Computed values

According to HSEsol, a (110) film of Nb4W3Mo4 (about 9 Å thick (on the ordered crystal's own axes), with Ta for the outermost W) has a calculated band gap E$_{g}$ of 0.00 eV.
At the vdW-DF level, the (110) surface of TaFeRhZn in F-43m (10.6 Å film) shows a calculated band gap E$_{g}$ of 0.00 eV.
According to HSE06 hybrid DFT, trigonal ScAgTe$_{2}$ in P$\bar{3}$m1 has a calculated band gap E$_{g}$ of 0.91 eV.
According to DFT-LDA, monoclinic Sn$_{2}$As$_{2}$STe$_{4}$ in C2/m (remark: doubtful: the gap is so narrow that the bands may be crossed or inverted) has a calculated band gap E$_{g}$ of 0.14 eV.
At the HSE06 hybrid DFT level, a (0001) film of Mn2Ga2Si (about 10 Å thick (on the ordered crystal's own axes), with Pb for the outermost Ga) shows a calculated band gap E$_{g}$ of 0.00 eV.
At the GGA-PBEsol level, the tetragonal Mg$_{3}$HfNi$_{4}$ (110) surface in P4/mmm (4.3 Å film) shows a calculated band gap E$_{g}$ of 0.00 eV.
According to HSE06 hybrid DFT, a (10-10) film of Zr6CuAs2 (about 13 Å thick (on the ordered crystal's own axes)) has a calculated band gap E$_{g}$ of 0.00 eV.
At the DFT-LDA level, the rhombohedral YRuCo$_{2}$Ga$_{4}$ (10$\bar{1}$0) surface in R$\bar{3}$m (3.5 Å film) shows a calculated band gap E$_{g}$ of 0.00 eV.
According to HSE06 hybrid DFT, MnP-type iron monoarsenide in Pnma (remark: not the ground state) has a calculated band gap E$_{g}$ of 0.00 eV. As measured, it has a band gap of 0 eV (metallic, no gap).
According to GGA-PBEsol, monoclinic Mn$_{3}$FeB$_{2}$C$_{2}$ in Pm has a calculated band gap E$_{g}$ of 0.00 eV.
At the HSE12s level, the tetragonal RbKCaH$_{4}$ (100) surface in I4mm (8.8 Å film) shows a calculated band gap E$_{g}$ of 4.01 eV.
At the HSE06 hybrid DFT level, the tetragonal V$_{2}$CoNi$_{2}$Si$_{4}$ (100) surface in I4mm (5.7 Å film) shows a calculated band gap E$_{g}$ of 0.00 eV.
At the HSE12 level, Ti2ZrS3Se3 in R3 shows a calculated band gap E$_{g}$ of 0.83 eV.
At the MVS level, Ca4Mg in P-421c shows a calculated band gap E$_{g}$ of 0.00 eV.
According to PBEsol+DMFT, the cubic Ti$_{2}$FeIr (110) surface in Fm$\bar{3}$m (8.5 Å film) has a calculated band gap E$_{g}$ of 0.00 eV.
At the DFT-LDA level, tetragonal Ti$_{2}$VGe$_{2}$ in P4/mbm shows a calculated band gap E$_{g}$ of 0.00 eV.